Formula	Symmetry	System	Functional	Remark	Calculated bandgap energy [eV]	observed
antifluorite lithium selenide	-	(111) surface plane, 10.3 Å thick	PBE0@PBE	-	4.73	-
wurtzite ZnSe	P63mc	(10-10) surface, 3.4 Å film	PBEsol	-	2.29	bulk ZnSe (wurtzite, P63mc): band gap 2.8 eV (0 K, direct)
orthorhombic cadmium antimonide	Pbca, orthorhombic	(010) surface plane, 8.3 Å thick	LDA	-	0.62	bulk CdSb (Pbca): band gap 0.46 eV
GaBP2	Pmc21	-	PBEsol0	-	1.44	-
low quartz (silica)	-	(10-10) surface plane, 15.9 Å thick	PBEsol	-	2.51	bulk SiO2 (quartz, P3121): band gap 9.0 eV (approximate)
orthorhombic Hf3Ge4Si2	C222, orthorhombic	-	PBE	-	0.00	-
cubic Hg2MnReO6	Fm-3m, cubic	-	WC	not the ground state	0.00	-
tetragonal Zr5Te4	I4/m, tetragonal	-	r2SCAN	-	0.00	-